formula  space group  case  method  calculated band-gap energy [eV]  experiment
(1 1 0)-oriented ordered Sr0.5Ca0.5 surface  P4/mmm  film thickness 14.4 Å  HSE  0.00  -
Si5GeN8  I-4  -  HSE06@PBE  5.06  -
(10-10)-oriented NiAs-type chromium monotelluride surface  -  film thickness 14.0 Å  GGA-PBEsol  0.00  bulk CrTe (B8_1 (NiAs type), P63/mmc): band gap 0 eV (metallic, no gap)
AgCu2Sn  Ama2  (100) surface, 8.9 Å film  PBEsol+D3(BJ)  0.00  -
Co-Al compound Co2Al3  C2/m  (1 0 0) face, film thickness 11.1 Å  GGA-PBEsol  0.00  -
GaAlN2  Pmn21  -  LDA  2.75  -
indium gallium sulfide InGaS3  C2/m  -  HSE06@PBE  1.73  InGaS3 (P61): band gap 2.73 eV (imaging spectroscopic ellipsometry)
(0 1 0)-oriented ordered Ga0.25Al0.75As surface  Cm  film thickness 9.9 Å  r²SCAN  1.79  bulk Ga0.25Al0.75As (alloy, F-43m): band gap 2.0 eV (300 K, indirect, Schottky barrier photoresponse)
(11-20)-oriented Mg2PCl surface  P-6m2  film thickness 9.0 Å  LDA  1.52  -
(1 1 0)-oriented B1 sodium iodide surface  -  film thickness 11.3 Å  GGA-PBEsol  3.17  bulk NaI (Fm-3m): band gap 5.9 eV
HfZrO4  P21  (100) surface, 15.3 Å film  PBE0@PBE  6.09  -
Na2BaMgP2O8  P-3  -  r2SCAN+rVV10  5.72  -